DFT results

| compound | symmetry | case | functional | remark | result | observed |
|---|---|---|---|---|---|---|
| Bi2Se | P-3m1 | molybdenum replacing bismuth (site 2 of 4), Mo doping level: 4.17% | DFT-PBEsol | doubtful: the cells may be in different spin or electronic states, so their differences needn't come from the stated change | a-axis length 4.186 angstrom; c 23.56 angstrom; avg. dopant–NN distance (6 neighbors) 2.559 angstrom; relative change in mean atomic volume -0.927 % | - |
| thortveitite-type cadmium pyrovanadate | - | - | DFT-PBE | - | a-axis length 7.154 angstrom; unit cell dimension b 9.174 angstrom; c 5.053 angstrom; ρ 4.524 g/cm³; mean nearest-neighbour (NN) spacing 1.816 angstrom; lattice angle β of the conventional cell 103.8 ° | a = 7.088, b = 9.091, c = 4.963 Å (on the paper's own axes) |
| GaAlNP | P3m1 | under +0.8% of biaxial strain in the (0001) plane | DFT-PBE | - | a-axis length 3.548 angstrom; c 11.66 angstrom | - |
| GaCr3 | Pm-3n | - | DFT-PBEsol | - | a-axis length 4.534 angstrom; ρ 8.043 g/cm³; mean nearest-neighbour (NN) spacing 2.334 angstrom; avg. distance from Cr to its 14 NNs 2.635 angstrom | a = 4.645 Å (Cr3Si type) |
| delta′-dititanium nitride | - | - | DFT-PBEsol | - | a-axis length 4.108 angstrom; c 8.775 angstrom; ρ 4.923 g/cm³; mean nearest-neighbour (NN) spacing 2.031 angstrom; shortest interatomic distance 2.031 angstrom | a = 4.198, c = 8.591 Å (delta', ThSi2 type, 298 K, composition about 38 at.% N); Ti2N (P42/mnm): density = 4.913 g/cm³ (X-ray density) |
| IrNiGe | P4/nmm | - | DFT-PBEsol | - | a-axis length 3.585 angstrom; c 6.093 angstrom; ρ 13.72 g/cm³; mean nearest-neighbour (NN) spacing 2.391 angstrom; shortest interatomic distance 2.382 angstrom | - |
| ScZrRu3Ni3 | P-4m2 | Fe substituting for Ru (next to 4 Ni, 4 Ru and 4 Zr), 16.7% Fe | DFT-PBEsol | - | a-axis length 3.824 angstrom; c 7.390 angstrom; avg. dopant–NN distance (12 neighbors) 2.671 angstrom; relative change in mean atomic volume -1.109 % | - |
| Si2GeSn | Pmm2 | Ga substituting for Si (next to 2 Si and 2 Sn), under -2.4% of biaxial strain in the (001) plane ({001} on the underlying tetragonal axes), 1 in 16 | DFT-PBE | - | a-axis length 3.997 angstrom; unit cell dimension b 4.023 angstrom; c 5.996 angstrom; avg. dopant–NN distance (4 neighbors) 2.507 angstrom; relative change in mean atomic volume 0.441 % | - |